DFT results

| Crystal | Space group | System | Functional | Remark | Result | observed |
|---|---|---|---|---|---|---|
| Ag$_{2}$ZnSiSe$_{2}$Te$_{2}$ | C2, monoclinic | [100] axis strained uniaxially by +2% | r2SCAN meta-GGA | - | first-shell Ag bond distance (max.) 2.772 Å; average strain perpendicular to the loading direction -0.763 % | - |
| AgZn$_{5}$ | Cmmm, orthorhombic | ε$_{biax}$ = +2.4% in the (001) plane | r2SCAN meta-GGA | - | first-shell Zn bond distance (max.) 2.877 Å; out-of-plane strain ε$_{⊥}$ for the (001) orientation -3.394 % | - |
| C15 EuRh$_{2}$ | - | ε$_{biax}$ = -1.2% in the (001) plane | PBEsol+SOC | - | calculated bandgap energy 0.0 eV | - |
| Pb$_{3}$SnS$_{4}$ | Pmma, orthorhombic | - | MACE-MPA-0 (machine-learned potential) | doubtful: the cells may differ in a second way, such as a distortion that only some of them made, so their differences needn't come from the stated change | energy relative to the Pmn21 ordering 4.620 meV per atom | - |
| Y$_{2}$CoAuO$_{6}$ | R-3, rhombohedral | - | r2SCAN meta-GGA | - | formation energy from the elements -2.2 eV/atom | - |
| BaCu2O2 | I41/amd | +3% biaxial strain in the (001) plane | r2SCAN meta-GGA | doubtful | unit-cell edge length c 9.815 Å; minimum distance from Ba to its nearest neighbors 2.591 Å | unstrained BaCu2O2 (I41/amd): a = 5.722, c = 10.064 Å (diffraction) |
| TiTaO$_{4}$ | Pnc2, orthorhombic | - | PBEsol+DMFT | - | largest local d moment surviving at long times in the paramagnet 0.927 μB; max. instantaneous d moment 1.330 μB | - |
| tin niobate (SnNb$_{2}$O$_{6}$) | C2/c, monoclinic | [100] axis strained uniaxially by -2.4% | r2SCAN meta-GGA | - | first-shell O bond distance (max.) 2.221 Å; average strain perpendicular to the loading direction 0.612 % | - |
| Ir$_{4}$Pt$_{6}$Ni$_{2}$CuAu$_{3}$ | P1, triclinic | at 1.5 gigapascals | r2SCAN meta-GGA | - | first-shell Pt bond distance (max.) 2.957 Å; volumetric strain -0.599 % | - |
| AlSeCl | Pmmn | - | MS1 | doubtful: it includes the strain energy of another functional's geometry | formation energy from the elements -1.2 eV/atom | - |
| Hf3Ti3CoSeS | P-6 | - | MACE-MPA-0 (machine-learned potential) | - | lowest zone-center optical phonon frequency (negative if imaginary) 69.38 cm-1 | - |
| NaP$_{3}$O$_{8}$ | C2/m, monoclinic | [001] axis strained uniaxially by -3% | optB88-vdW | - | calculated E$_{g}$ (direct) 4.929 eV | - |
| Fe$_{2}$Co$_{2}$Al$_{3}$Si | P4/mmm, tetragonal | [001] axis strained uniaxially by +2% | MS-PBEl | - | magnetization M 0.2 μB/atom | - |
| SrAuAl$_{2}$Ge | I4mm, tetragonal | - | DFT (PBEsol) | - | density of states within about 0.2 eV of the Fermi energy 0.251 states/eV per atom | - |
| monoclinic S₄VW | C2/m, no. 12 | - | vdW-DF2 | doubtful: it includes the strain energy of another functional's geometry | formation energy from the elements -0.9 eV/atom | - |
| LiBi | P6$_{3}$/mmc, hexagonal | - | WC | doubtful: it includes the strain energy of another functional's geometry | formation energy from the elements -0.2 eV/atom | - |